Simulation summary

At the r2SCAN+SOC level, La6InAgZn4 (space group I4/mmm, no. 139) shows a formation energy of -0.37 eV per atom.
At the PBEsol level, MgPb2S2Se (space group I4/mmm, no. 139) shows a formation energy of -0.77 eV per atom.
According to PBEsol, Y2CuGa (space group Fm-3m, no. 225) has a cell volume per atom of 21.3 Å3/atom.
According to PET-OMAD-S (machine-learned potential), ZrWTi2Si4 (space group Pm, no. 6) (remark: without LO-TO splitting) has a highest Γ-point phonon frequency of 436 cm^-1.
At the PET-OMAD-S+D3(BJ) (machine-learned potential) level, Al3PSb2 (space group I-4m2) (+1% biaxial strain in the (110) plane, other dimensions held) shows an energy relative to the unstrained structure of 2.175 meV atom⁻¹ and an avg. in-plane stress (+ = tension) of 1.358 GPa.
According to PBEsol, Ni2AgAl3 (space group P4/mmm, no. 123) has a lowest zone-center optical phonon frequency (negative if imaginary) of 80.17 cm^-1, an e-ph resistivity at 300 K (I ∥ ab) of 6.688 μΩ-cm, a c-axis resistivity due to electron-phonon scattering at 300 K of 7.975 μΩ-cm, an e-ph coupling constant of 0.297 and a conduction-electron mean free path at 300 K of 16.84 nm.
According to PET-MAD-S 1.6 (machine-learned potential), ordered CdS0.5Se0.25Te0.25 (space group R3m, no. 160) (remark: without LO-TO splitting) has a highest Γ-point phonon frequency of 287 cm^-1.
According to MACE-MPA-0 (machine-learned potential), MnSi2 (space group Fm-3m) has a cell volume per atom of 14.1 Å3/atom.
At the HSE06 level, CsMgAgTe2 (space group I-4m2, no. 119) shows an electron effective mass of 0.19 m0.
According to PBEsol, PbMg2CdZn2Se6 (space group Cm, no. 8) has an electron effective mass of 0.26 m0.
According to PBEsol, MnNi4 (space group Immm, no. 71) has a longitudinal wave speed cL in a polycrystal of 5.665 km/s, a speed of sound (shear waves, polycrystal) of 3.248 km/s and a Debye temperature from elastic wave velocities of 488.5 K.
At the HSE06 level, wurtzite ZnTe (space group P63mc, no. 186) (-1.2% isotropic strain within the (10-10) plane) shows a calculated minimum direct energy gap of 2.340 eV. Measurements on ZnTe (P63mc) find a band gap of 2.3 eV (nanostructure, micro-photoluminescence of single nanowires at room temperature).
According to PBEsol, MoAl (space group Pmma, no. 51) has a calculated density of 6.816 g/cm3, a nearest-neighbor distance averaged over all atoms of 2.701 Å, a unit cell dimension a of 4.518 Å, a unit-cell parameter b of 2.713 Å, a c-axis lattice parameter of 4.888 Å and an Al-site bond length averaged over the 12 nearest neighbours of 2.771 Å.
At the MACE-MPA-0 (machine-learned potential) level, Y4AsP2Se (space group P2/m, no. 10) shows a cell volume per atom of 23.6 Å3/atom.
According to r²SCAN, MoVC (space group P21/m, no. 11) has a Mo-site bond length averaged over the 3 nearest neighbours of 2.111 Å.
According to SG4, MgNi2AuN (space group P4/mmm) has a calculated energy gap of 0.00 eV.